First-principles data

[PBE+D3(BJ)] AlB3N4 [Imm2], at 4.5 GPa: lowest optical phonon frequency at Γ (imaginary shown as negative) = -219.9 cm-1
[GGA-PBEsol] MnTe [P63/mmc], +2% uniaxial strain along [11-20] (remark: not the ground state; doubtful): electronic DOS in a window of about ±0.2 eV centered on the Fermi energy = 1.014 states/eV per atom
[EAM (force field)] hcp Pd [P63/mmc]: atomic volume = 14.8 Å³ per atom [measured: Pd (Fm-3m): volume 14.75 Å³/atom (diffraction)]
[PBE0] ordered Sn0.375Si0.125Ge0.5 [Cm], under biaxial strain of -0.5% in the (001) plane (remark: doubtful: the k-mesh, or the interpolation on it, may be too coarse): computed band-gap energy = 0.48 eV
[MACE-MPA-0 (machine-learned potential)] Ba2ZrPbO6 [P4/mmm]: lowest optical phonon frequency at Γ (imaginary shown as negative) = -60.52 cm-1
[PET-OMat-S (machine-learned potential)] Ag3BO3 [R32], -2.4% uniaxial strain along [0001]: atomic volume = 13.8 Å³ per atom [measured: unstrained Ag3BO3 (R32): volume 13.59 Å³/atom (diffraction)]
[PBE+D3(BJ)] LuAuH2F2 [R3m]: calculated density = 7.812 g/cm^3, mean nearest-neighbour distance = 2.014 Å, cell length a = 3.449 Å, lattice constant c = 25.50 Å, average Au-site bond length (3 nearest neighbors) = 1.992 Å
[PBE+D3(BJ)] ordered Mg0.5Zn0.5Te [P-4m2]: computed band-gap energy = 1.59 eV